Simulation summary

trigonal Mn₂SeTe (space group P3m1, trigonal) (at the lattice parameters of Zn₂SeTe) was studied in PBE, where its magnetization M equals 2.43 Bohr magnetons per atom.

Within PBE, tetragonal lead bismuth niobium oxide Pb₂BiNbO₆ (space group P4/mmm, tetragonal) is found to have a lowest zone-centre optic mode frequency (negative when imaginary) of -242.4 cm-1.

A 2D slab of W₂MoTe₂SSe₃ (both in-plane lattice constants changed by +0.75%) was studied in PBE, where its calculated smallest direct gap equals 1.294 eV.

Within PBE, tetragonal Ga₂AlPAs₂ (space group I4̄m2, tetragonal) (biaxial ε∥ = +2%, (001) plane) is found to have a lowest zone-centre optic mode frequency (negative when imaginary) of 82.25 cm-1.

Within HSE06, tetragonal SrPbZrTiO₆ (space group P4mm, tetragonal) is found to have a calculated band gap of 3.34 eV.

Within PBEsol, GaB3N2As2 (space group Pmm2) (at 2 GPa) is found to have a calculated smallest direct gap of 0.937 eV.

Within PBE, monoclinic intermetallic BaCaAl₇Ga (space group P2, monoclinic) ((010) biaxial strain, ε∥ = +2%, ε⊥ = 0) (remark: doubtful) is found to have a density of states N(E) averaged over approximately EF ± 0.2 eV of 0.269 states/eV per atom.

W4CoAl7 (space group Imm2) was studied in MACE-MPA-0 (machine-learned potential) (remark: without LO-TO splitting), where its highest phonon wavenumber at q = 0 (without LO–TO splitting) equals 331 cm-1.

tetragonal B₂SbN (space group P4̄m2, tetragonal) was studied in PBE, where its density of states N(E) averaged over approximately EF ± 0.2 eV equals 0.341 states/eV per atom and its mean Fermi speed equals 6.454 10⁵ m/s.

cinnabar-type mercury monoxide (biaxial ε∥ = +1.5%, (0001) plane) was studied in PBE+D3(BJ), where its a equals 3.704 angstrom, its c-axis lattice parameter equals 8.721 angstrom, its volumetric mass density equals 10.41 g/cc, its mean nearest-neighbour (NN) spacing equals 2.069 angstrom, its shortest bond length from O to its first coordination sphere equals 2.069 angstrom and its first-shell O bond distance (max.) equals 2.069 angstrom. Experiment gives unstrained HgO (P3121) a = 3.577, c = 8.681 Å (diffraction). Experiment gives unstrained HgO (trigonal, P3121) a density of 11.14 g/cm³.

orthorhombic Ta₂NbCN₂ (space group Imm2, orthorhombic) was studied in PBE, where its volumetric mass density equals 11.64 g/cc, its mean nearest-neighbour (NN) spacing equals 2.105 angstrom, its a equals 5.857 angstrom, its lattice parameter b equals 9.094 angstrom and its c-axis lattice parameter equals 5.303 angstrom.

Within PBE0@PBE, rhombohedral Mg₂PCl (space group R3m, rhombohedral) is found to have a calculated smallest direct gap of 1.727 eV.

monoclinic magnesium cadmium zinc oxide MgCdZn₂O₄ (space group Cm, monoclinic) was studied in MACE-MPA-0 (machine-learned potential), where its lowest zone-centre optic mode frequency (negative when imaginary) equals 66.61 cm-1.

Within r2SCAN, a sheet of PdSeO3 is found to have an EA of 4.07 eV.

Within PBE+D3(BJ), orthorhombic indium gallium arsenide InGa₄As₅ (space group Imm2, orthorhombic) (biaxial ε∥ = +2%, (001) plane) is found to have a calculated band gap of 0.00 eV. When Ga0.8In0.2As (alloy, F-43m) is measured, the band gap is 1.13 eV (film, 300 K, direct, epitaxial single crystal on (100) GaAs, n = 1e17 to 1e18 cm-3, electroreflectance).

Within PBE, orthorhombic intermetallic CoPt₃Cu₃ (space group Imm2, orthorhombic) (biaxial ε∥ = +0.75%, (001) plane) is found to have a density of states N(E) averaged over approximately EF ± 0.2 eV of 1.142 states/eV per atom, a spin polarization around the Fermi energy of -41.59 % and a maximum site-projected spin moment of 1.800 μ_B.

Within PBEsol, trigonal SnGe₂Se₃ (space group P3m1, trigonal) is found to have a volumetric mass density of 5.981 g/cc, a mean nearest-neighbour (NN) spacing of 2.751 angstrom, an a of 4.005 angstrom, a c-axis lattice parameter of 10.01 angstrom and an average distance from the Se site to its first coordination shell of 2.814 angstrom.

TaSbV2O10 (space group P4) was studied in PBEsol, where its formation energy equals -2.25 eV atom⁻¹.

Within HSE06@PBE, LaYAl2O6 (space group R32) (-1.2% biaxial strain in the (0001) plane) is found to have a calculated band gap of 6.58 eV.

Within GFN1-xTB (tight binding), orthorhombic hafnium titanium oxide HfTi₃O₈ (space group C222, orthorhombic) (at a pressure of 4 GPa) is found to have a cell volume per atom of 10.4 Å³ per atom.

Within PBE, bronze-phase titanium(IV) oxide is found to have an average distance from the Ti site to its first coordination shell of 1.960 angstrom.

cubic Pm (space group Fm3̄m, cubic) was studied in MACE-MPA-0 (machine-learned potential), where its cell volume per atom equals 34.6 Å³ per atom.

Within LDA, monoclinic MnPS₃ (manganese thiophosphate) (space group C2/m, monoclinic) (biaxial ε∥ = +2%, (001) plane) is found to have a magnetization M of 0.00 Bohr magnetons per atom.

rhombohedral Mg₄Zn₄S₅Se₃ (space group R3m, rhombohedral) was studied in PBEsol, where its a equals 3.953 angstrom, its c-axis lattice parameter equals 78.22 angstrom, its volumetric mass density equals 3.558 g/cc, its mean nearest-neighbour (NN) spacing equals 2.391 angstrom, its shortest bond length from S to its first coordination sphere equals 2.317 angstrom and its first-shell S bond distance (max.) equals 2.449 angstrom.